First-principles data

DFT-HSE06 gives Au3Ge [Pm-3m] (remark: doubtful) an average Fermi velocity of 10.66 10⁵ m/s.
optB88-vdW predicts that Ti2C [P-3m1] (remark: doubtful) has an average Fermi velocity of 2.420 10⁵ m/s.
DFT-PBEsol gives V [Im-3m] (-0.75% [111] uniaxial strain) an average Fermi velocity of 4.073 10⁵ m/s, a polarization-averaged intraband plasma energy of 8.430 eV, a basal-plane Drude plasma energy ħω_p of 8.431 eV, a ħω_p,c of 8.428 eV, a ρ_0λ averaged over transport directions of 3.381 10⁻¹⁶ Ω m² and an ab-plane ρ × λ of 3.374 10⁻¹⁶ Ω m². Experimentally, unstrained V (Im-3m) has a plasma energy of 4.9 eV (295 K, Drude fit), a plasma energy of 5.29 eV (from infrared Drude fit, optical) and a plasma energy of 5.16 eV (Drude fit by eye to infrared optical constants).
DFT-PBEsol predicts that YRhC2 [Amm2] (-1% [010] uniaxial strain) (remark: doubtful) has an average Fermi velocity of 3.513 10⁵ m/s.
DFT-r2SCAN gives InGe [Fd-3m] (remark: doubtful) an average Fermi velocity of 10.78 10⁵ m/s.
DFT (LDA) gives L12 Ni3Ge (-4.5% biaxial strain parallel to (111), zero out-of-plane strain) an average Fermi velocity of 1.676 10⁵ m/s, a strain energy per atom of 91.45 meV per atom and an avg. in-plane stress (+ = tension) of -35.63 GPa.
SCAN+rVV10 predicts that IrPt3 [P4/mmm] (remark: doubtful) has an average Fermi velocity of 3.778 10⁵ m/s.
WC predicts that CuAuIn2 [P4/mmm] (at 10 GPa) (remark: doubtful) has an average Fermi velocity of 9.781 10⁵ m/s.
DFT-PBEsol gives HfTiMoAu [P4mm] an average Fermi velocity of 3.857 10⁵ m/s, a shear modulus (VRH average) of 51.05 GPa, an E_Hill of 139.1 GPa, a stiffness matrix element C11 of 256.7 GPa, a stiffness matrix element C12 of 130.8 GPa and a stiffness matrix element C13 of 129.2 GPa.
SCAN gives Pt3Cd [Pm-3m] (remark: doubtful) an average Fermi velocity of 4.218 10⁵ m/s.
DFT-r2SCAN gives TiCuAl2 [R3m] (remark: doubtful) an average Fermi velocity of 3.944 10⁵ m/s.
AM05 predicts that Ti2Rh [I4/mmm] (ε_biax = -3.6% in the (001) plane) has an average Fermi velocity of 4.613 10⁵ m/s, a strain energy per atom of 37.90 meV per atom and an avg. in-plane stress (+ = tension) of -11.07 GPa.
DFT (LDA) predicts that RuPt3 [Pmmm] (in the unit cell of RuIr3) (remark: doubtful) has an average Fermi velocity of 3.793 10⁵ m/s.
DFT-PBEsol gives Ca3Al [P4/mmm] (in the unit cell of Ca3Mg) an average Fermi velocity of 2.400 10⁵ m/s.
LDA+SOC predicts that SrPdCu2 [R-3m] (in the unit cell of SrAgCu2) has an average Fermi velocity of 6.483 10⁵ m/s.
rev-vdW-DF2 predicts that FeSi [Pm-3m] (-1% biaxial strain in the (111) plane) (remark: doubtful) has an average Fermi velocity of 1.623 10⁵ m/s.